{"formula": "hafnium zirconium carbide (Hf4ZrC4)", "sg": "No. 8", "case": "(201) facet", "xc": "r2SCAN meta-GGA", "surface formation energy [J/m^2]": 2.41}
{"formula": "Pr6SiN4", "sg": "No. 63", "xc": "r2SCAN meta-GGA", "remark": "4f moments left out; the magnetic order is undecided", "net magnetization [Bohr magnetons per atom]": 0.08}
{"formula": "Ca3TeO6", "sg": "R-3", "case": "neutral O vacancy", "xc": "r2SCAN+rVV10", "total magnetic moment change ΔM upon vacancy formation [μB]": 0.00}
{"formula": "calcium samarium aluminum oxide (CaSmAlO4)", "sg": "No. 107", "xc": "r2SCAN meta-GGA", "formation energy from the elements [eV per atom]": -3.50}
{"formula": "YW15Rh48 intermetallic", "sg": "No. 42", "xc": "r2SCAN meta-GGA", "compression modulus [GPa]": 302}
{"formula": "Sr24W7SbO48", "sg": "P-1", "xc": "r2SCANh", "mass density [g/cm^3]": 6.22, "signed distance to the hull of all other phases (positive above) [meV per atom]": 10}
{"formula": "Gd2Ni7 intermetallic", "sg": "No. 166", "xc": "r2SCAN meta-GGA", "calculated bandgap [eV]": 0.00}
{"formula": "Ba3La2(CO3)5F2", "sg": "No. 12", "xc": "r2SCAN meta-GGA", "mean atomic volume [Å3/atom]": 13.4, "experimental value": "volume = 13.46 Å³/atom (diffraction)"}
{"formula": "Ca2HfO4", "sg": "Pbca", "case": "(100) surface", "xc": "r2SCAN meta-GGA", "surface formation energy [J/m^2]": 1.09}
{"formula": "Fe5Ga3Sn2 intermetallic", "sg": "No. 63", "xc": "r2SCAN meta-GGA", "G-modulus [GPa]": 55, "E-modulus [GPa]": 140}
{"formula": "hafnium telluride (Hf5Te)", "sg": "No. 12", "xc": "r2SCAN meta-GGA", "compression modulus [GPa]": 108}
{"formula": "Ag7CoSb8S8", "sg": "No. 1", "xc": "HSE06 hybrid DFT", "calculated bandgap [eV]": 0.72}
{"formula": "bismuth nickel indium oxide (BiNi2InO6)", "sg": "No. 146", "case": "neutral missing O atom (v_O)", "xc": "r2SCAN meta-GGA", "total magnetic moment change ΔM upon vacancy formation [μB]": 0.02}
{"formula": "NdBiAl2O6", "sg": "R3", "xc": "HSE06 hybrid DFT", "mass density [g/cm^3]": 7.80, "signed distance to the hull of all other phases (positive above) [meV per atom]": 46}
{"formula": "Ni3Sn-type Ni3In", "xc": "r2SCAN+rVV10", "elongation of the equilibrium crystal shape": 1.17, "Wulff shape flatness": 1, "fraction of the Wulff shape covered by the predominant {hkl} family [%]": 42, "weighted surface energy γ̄ (Wulff shape) [J/m^2]": 1.888, "formation energy at a particle size of 5 nm [eV per atom]": 0.117, "sphericity of the equilibrium crystal shape": 0.94}
{"formula": "vanadium gallium silicide (V6GaSi)", "sg": "No. 200", "xc": "r2SCAN meta-GGA", "net magnetization [Bohr magnetons per atom]": 0.29}
{"formula": "Ho3HfRh4 intermetallic", "sg": "No. 123", "xc": "r2SCAN meta-GGA", "remark": "4f moments left out", "net magnetization [Bohr magnetons per atom]": 0.00}
{"formula": "ordered CuGaSe1.5S0.5", "sg": "No. 5", "case": "neutral missing Cu atom (v_Cu), Cu-rich", "xc": "r2SCAN meta-GGA", "energy of formation [eV]": 0.28}
{"formula": "ordered Hf0.75Ti0.25O2", "sg": "No. 121", "case": "Sb replacing Ti (Sb_Ti)", "xc": "the study of a defect (r2SCAN, against HSE06's band edges)", "defect formation energy at mid-gap under the most favorable growth conditions [eV]": 0.02}
{"formula": "sodium beryllium tin sulfide (Na2BeSnS4)", "sg": "No. 82", "xc": "DD-r2SCANH with spin-orbit coupling", "DD-r²SCANH direct–fundamental gap difference Eg,dir − Eg [eV]": 0.00}
{"formula": "GaPSe2S2", "sg": "P21/c", "xc": "HSE06 hybrid DFT", "calculated bandgap [eV]": 2.54}
{"formula": "barium phosphide (BaP3)", "sg": "No. 14", "xc": "r2SCAN+rVV10", "G-modulus [GPa]": 27, "E-modulus [GPa]": 67}
{"formula": "BaPtZn", "sg": "P63/mmc", "xc": "r2SCAN meta-GGA", "formation energy from the elements [eV per atom]": -0.74}
{"formula": "gadolinium bismuth telluride (GdBiTe3)", "sg": "No. 160", "xc": "r2SCAN+rVV10", "mass density [g/cm^3]": 7.10, "signed distance to the hull of all other phases (positive above) [meV per atom]": 30, "cohesive energy per atom [eV per atom]": 3.77}
{"formula": "BaZn(SeO3)2", "sg": "P21/c", "xc": "r2SCAN meta-GGA", "net magnetization [Bohr magnetons per atom]": 0.00}
{"formula": "chalcopyrite In0.5Ga0.5P", "sg": "No. 122", "case": "(103) facet", "xc": "r2SCAN meta-GGA", "surface formation energy [J/m^2]": 0.97}
{"formula": "BiAsTeSe2", "sg": "No. 160", "xc": "HSE06 hybrid DFT", "calculated bandgap [eV]": 0.69}
{"formula": "scandium platinum sulfide (Sc7Pt2S2)", "sg": "No. 44", "xc": "r2SCAN meta-GGA", "remark": "the magnetic order is undecided", "site magnetic moment (max.) [μB]": 0.10, "μ_0M_s [T]": 0.03, "modulus of the electron spin polarization P(EF) [%]": 2}
{"formula": "Mn6Au(P3O10)(P2O7)2", "sg": "No. 11", "xc": "r2SCAN+U", "compression modulus [GPa]": 98}
{"formula": "KSH", "sg": "No. 11", "case": "(001) facet", "xc": "r2SCAN+rVV10", "surface formation energy [J/m^2]": 0.20}
{"formula": "LaSb3S6", "sg": "P21/m", "xc": "r2SCAN meta-GGA", "compression modulus [GPa]": 24}
{"formula": "Bi2MnTe4", "sg": "R-3m", "xc": "vdW-DF-cx", "site magnetic moment (max.) [μB]": 4.21, "μ_0M_s [T]": 0.00, "min(E_non-FM) − EFM [meV per magnetic atom]": -19, "experimental value": "ordered moment = 4.04 μB (for Mn, 10 K, neutron powder diffraction)"}